Formula	Symmetry	Case	Method	Remark	Highest phonon wavenumber at q = 0 (without LO–TO splitting) [cm⁻¹]	measured
cubic YLaIrZn intermetallic	F-43m	-	HSE06 hybrid DFT	without LO-TO splitting	152	-
α-O<sub>3</sub>SiSr	C2/c	biaxially strained by -1.6% in the (100) plane	PET-OMAD-S (machine-learned potential)	without LO-TO splitting	1124	-
rhombohedral lithium silver bismuth bromide (Li<sub>2</sub>AgBiBr<sub>6</sub>)	R3	biaxially strained by +2% in the (0001) plane	r2SCAN meta-GGA	without LO-TO splitting	215	-
beta-V2O5	P21/m	-1.2% biaxial strain in the (001) plane	HSE06+D3(BJ)	without LO-TO splitting	1164	unstrained V2O5 (P21/m): highest zone-centre phonon 1017 cm⁻¹ (powder, Raman spectroscopy)
CaTe	P63/mmc	at 1.5 GPa	GGA-PBEsol	without LO-TO splitting	260	-
trigonal MoSSe<sub>3</sub>Ta	P3m1	-	r2SCAN+D3(BJ)	without LO-TO splitting	376	-
tetragonal TaVRu<sub>2</sub> intermetallic	P4/mmm	keeping the ZrVRu<sub>2</sub> lattice	HSE06 hybrid DFT	without LO-TO splitting	227	-
tetragonal indium gallium aluminum phosphide (InGa<sub>2</sub>Al<sub>2</sub>P<sub>5</sub>)	I-4m2	-	HSE06 hybrid DFT	without LO-TO splitting	459	-
LaAuGa2	R-3m	+3% biaxial strain in the (0001) plane, other dimensions held	GGA-PBEsol	without LO-TO splitting	154	-
ScNb2Al	P4/mmm	-	BEEF-vdW	without LO-TO splitting	334	-
ilmenite NiO<sub>3</sub>Ti	R-3	+4.5% [1-100] uniaxial strain, lateral dimensions fixed	GGA-PBEsol	not the ground state; without LO-TO splitting	626	unstrained NiO3Ti (R-3): highest zone-centre phonon 705 cm⁻¹ (powder, Raman spectroscopy)
rhombohedral SSe<sub>2</sub>Sn<sub>4</sub>Te	R3m	-	PET-OMAD-S (machine-learned potential)	without LO-TO splitting	190	-
cubic PdAl intermetallic	P2<sub>1</sub>3	biaxially strained by +1% in the (001) plane	PET-MAD-S 1.6 (machine-learned potential)	without LO-TO splitting	318	-
PNO2F6	Cmmm	at 0.5 GPa	PBEsol+D3	doubtful: it relaxed to a cell whose proportions differ from the given one's by over 8%; without LO-TO splitting	2367	-
CdAlSbTe	R3m	-	r2SCAN meta-GGA	without LO-TO splitting	302	-
MgTl2SeSTe2	P1	-	MACE-MPA-0 (machine-learned potential)	without LO-TO splitting	268	-
tetragonal vanadium titanium silicide (VTiSi)	P4/nmm	-	PET-OMat-S (machine-learned potential)	without LO-TO splitting	407	-
tetragonal cesium silver chloride (Cs<sub>5</sub>AgCl<sub>4</sub>)	I4/mmm	-1.6% uniaxial deformation along [001]	HSE06 hybrid DFT	without LO-TO splitting	139	-
trigonal strontium indium phosphide (SrInP)	P3m1	-	PET-OMat-S (machine-learned potential)	without LO-TO splitting	231	-
orthorhombic potassium scandium zirconium oxide (KScZr<sub>2</sub>O<sub>6</sub>)	Imm2	-	SevenNet-0 (machine-learned potential)	without LO-TO splitting	752	-
Co2GaGe2	P-3m1	-	PET-OMat-S (machine-learned potential)	without LO-TO splitting	294	-
orthorhombic calcium palladium oxide (Ca<sub>2</sub>PdO<sub>4</sub>)	Cmmm	-	GGA-PBEsol	without LO-TO splitting	530	-
trigonal ordered ZnS<sub>0.75</sub>Te<sub>0.25</sub>	P3m1	-	r2SCAN meta-GGA	without LO-TO splitting	336	-
rhombohedral vanadium indium oxide (V<sub>3</sub>InO<sub>6</sub>)	R3	-	MACE-MPA-0 (machine-learned potential)	without LO-TO splitting	661	-
rhombohedral zinc copper germanide (Zn<sub>2</sub>Cu<sub>3</sub>Ge)	R-3m	-	GGA-PBEsol	without LO-TO splitting	367	-
monoclinic MoSe<sub>3</sub>Te<sub>3</sub>Zr<sub>2</sub>	Cm	-	rVV10	not the ground state; without LO-TO splitting	228	-
orthorhombic H<sub>2</sub>HfS	Pmn2<sub>1</sub>	-	r2SCAN meta-GGA	without LO-TO splitting	1495	-
hexagonal InSn intermetallic	P6<sub>3</sub>/mmc	-	MACE-MPA-0 (machine-learned potential)	doubtful: it relaxed to a cell whose proportions differ from the given one's by over 8%; without LO-TO splitting	116	-
CaMn2As2	P-3m1	-	HISS	not the ground state; without LO-TO splitting	221	-
tetragonal strontium copper hydride (SrCuH<sub>4</sub>)	I4/mcm	-	HSE06 hybrid DFT	without LO-TO splitting	1545	-
GeInSbSe	P3m1	-	rev-vdW-DF2	without LO-TO splitting	243	-
trigonal SrCaCu<sub>2</sub>Ga<sub>2</sub> intermetallic	P-3m1	-	GGA-PBEsol	without LO-TO splitting	209	-